DFT results

rock-salt YN (space group Fm-3m) by DFT-PBEsol (remark: doubtful: the gap is so narrow that the bands may be crossed or inverted) => calculated smallest direct gap 0.442 eV [observed: smallest direct gap 1.45 eV (powder, optical absorption edge)]
Cs₄Ag₄Tl₄BiSb₃ (space group #160) by hybrid DFT (HSE06) => calculated smallest direct gap 0.313 eV
AuAgCl6 (space group P312), +0.75% biaxial strain in the (0001) plane by PBEsol0 (remark: doubtful) => calculated smallest direct gap 1.900 eV
LiMgAsO4 (space group I-4) by hybrid DFT (HSE06) => calculated smallest direct gap 6.327 eV, hole mass (harmonic mean over directions) 4.274 m_e
NaTaF₆ (space group #132) by mBJ => calculated smallest direct gap 8.028 eV
KBa₂O₆I (space group #148), [112̄0] axis strained uniaxially by +1.6% by HSE12s (remark: doubtful: the cells may differ in a second way, such as a distortion that only some of them made, so their differences needn't come from the stated change) => calculated smallest direct gap 5.495 eV
C₂₆H₁₀N₄Te₄ (space group #2) by HISS+SOC => calculated smallest direct gap 0.647 eV
SrCrF₄ (space group #140), AFM, alternating (101) planes by DFT (r2SCAN) => calculated smallest direct gap 2.655 eV